DFT results

r²SCAN+rVV10 gives Sn2BiAs [R-3m] a bulk modulus of 62 GPa.

r2SCAN gives Ca2SiO4 [P21/c] a bulk modulus of 96 GPa. In the lab, Ca2SiO4 (P21/c) shows a bulk modulus of 103 GPa (powder).

r2SCAN gives orthorhombic ZnP3 [Pmmn] a bulk modulus of 79 GPa.

r2SCAN predicts that Co3Ni [R-3m] has a bulk modulus of 219 GPa.

r²SCAN+rVV10 gives tetragonal CuInSiTe4 [I-4] a bulk modulus of 34 GPa.

r2SCAN gives hexagonal La2CuAgSi2 [P-6m2] a bulk modulus of 83 GPa.

r2SCAN predicts that La2AgIn2 [C2/m] has a bulk modulus of 54 GPa.

r2SCAN predicts that tetragonal TiPt12Ga3 [P4/mmm] has a bulk modulus of 242 GPa.